DFT results

rVV10 run on triclinic C5H5NSe3 (space group P-1) finished: atomic volume = 13.4 Å³ per atom
DFT-r2SCAN run on γ-Fe finished: atomic volume = 12.1 Å³ per atom; vs experiment: volume 11.58 Å³/atom (diffraction)
DFT-HSE06 run on tetragonal RbCs3Se2 (space group P-4m2) finished: atomic volume = 48.8 Å³ per atom
DFT-PBEsol run on rhombohedral FeBiO3 finished: atomic volume = 12.1 Å³ per atom; vs experiment: volume 12.46 Å³/atom (298 K, diffraction)
SevenNet-l3i5 (machine-learned potential) run on tetragonal PbZn8 (space group I4/mmm) finished: atomic volume = 17.3 Å³ per atom
DFT-HSE06 run on trigonal Hg2Cd2STe3 (space group P3m1), under biaxial strain of +0.5% in the (0001) plane finished: atomic volume = 33.1 Å³ per atom
r²SCAN+D3(BJ) run on Sn2NbSe5S (space group Cm) finished: atomic volume = 25.1 Å³ per atom
DFT-PBEsol run on tetragonal MoW3O12 (space group I4mm), under uniaxial strain of +2.4% in the [100] direction finished: atomic volume = 14.1 Å³ per atom